cubic strontium lanthanum iron oxide Sr₂LaFeO₆ in Fm3̄m, no. 225, on the lattice of Ba2LaFeO6
functional: hybrid DFT (HSE06)
net spin moment: 0.30 Bohr magnetons per atom

tetragonal Fe-Pt-Ni compound FePt₂Ni in P4/mmm, no. 123
functional: OFR2
net spin moment: 1.19 Bohr magnetons per atom

TaCo in Pm-3m, on the lattice of VCo
functional: optB86b-vdW
net spin moment: 0.00 Bohr magnetons per atom

orthorhombic NiCu₂SiSe₄ in Fmm2, no. 42
functional: M06-SX
net spin moment: 0.00 Bohr magnetons per atom

tetragonal silver iron antimonide AgFeSb in P4/nmm, no. 129
functional: optB86b-vdW
net spin moment: 0.79 Bohr magnetons per atom

tetragonal GeMoO₄ in I4₁md, no. 109
functional: hybrid DFT (HSE06)
net spin moment: 0.33 Bohr magnetons per atom

LiFeCl4 in I-4
functional: PBEsol+SOC
net spin moment: 0.83 Bohr magnetons per atom

tetragonal iron zinc germanide Fe₆ZnGe in P4/mmm, no. 123, +1.6% biaxial strain in the (001) plane
functional: OFR2
net spin moment: 1.77 Bohr magnetons per atom

FeGeF6 in R-3
functional: MS-PBEl
net spin moment: 0.50 Bohr magnetons per atom

orthorhombic hafnium ruthenium titanium oxide Hf₂RuTiO₈ in Cmmm, no. 65
functional: hybrid DFT (HSE06)
net spin moment: 0.17 Bohr magnetons per atom

1T-VSe₂, +0.8% biaxial strain in the (0001) plane
functional: HSE06+D3(BJ)
net spin moment: 0.34 Bohr magnetons per atom

AgMnO2 in C2/m, -2% biaxial strain in the (100) plane
functional: hybrid DFT (HSE06)
remark: not the ground state
net spin moment: 1.00 Bohr magnetons per atom

trigonal Sm₂O₂S in P3̄m1, no. 164
functional: hybrid DFT (HSE06)
net spin moment: 2.00 Bohr magnetons per atom

Ba2SrRuO6 in I4/m, -1% biaxial strain in the (001) plane
functional: hybrid DFT (HSE06)
remark: not the ground state
net spin moment: 0.20 Bohr magnetons per atom

cubic Mn-Co-Ga compound Mn₂CoGa in F4̄3m, no. 216, +2.4% biaxial strain in the (111) plane, other dimensions held
functional: DFT (r2SCAN)
net spin moment: 2.01 Bohr magnetons per atom
lab value: unstrained Mn2CoGa (F-43m): saturation moment per atom = 0.495 μB (polycrystal, 5 K, SQUID)

WVMo2S8 in P-6m2, on the lattice of WHfMo2S8
functional: HISS
net spin moment: 0.09 Bohr magnetons per atom

tetragonal scandium ruthenium cobalt carbide ScRuCo₂C in P4/mmm, no. 123, +1% biaxial strain in the (001) plane
functional: DFT (PBEsol)
net spin moment: 0.19 Bohr magnetons per atom

CuAl2-type FeGe₂, at 9 GPa
functional: rMGGAC
net spin moment: 0.49 Bohr magnetons per atom

trigonal Mn-Al-Sn compound Mn₃Al₂Sn in P3̄m1, no. 164
functional: optB88-vdW
net spin moment: 1.35 Bohr magnetons per atom

rhombohedral gadolinium copper oxide GdCuO₂ in R3̄m, no. 166
functional: hybrid DFT (HSE06)
net spin moment: 1.75 Bohr magnetons per atom

rhombohedral strontium iridium fluoride SrIrF₆ in R3̄, no. 148
functional: DFT (PBEsol)
net spin moment: 0.12 Bohr magnetons per atom

rhombohedral lanthanum titanium indium oxide La₂TiInO₆ in R3̄, no. 148
functional: MS-PBEl
net spin moment: 0.10 Bohr magnetons per atom

tetragonal Mn-Tl-Al compound MnTlAl₂ in I4/mmm, no. 139
functional: DFT (PBEsol)
remark: not the ground state
net spin moment: 0.56 Bohr magnetons per atom

tetragonal Mo-Cu-Ni compound MoCu₂Ni in P4/mmm, no. 123, on the lattice of MoRu2Ni
functional: BLYP
net spin moment: 0.57 Bohr magnetons per atom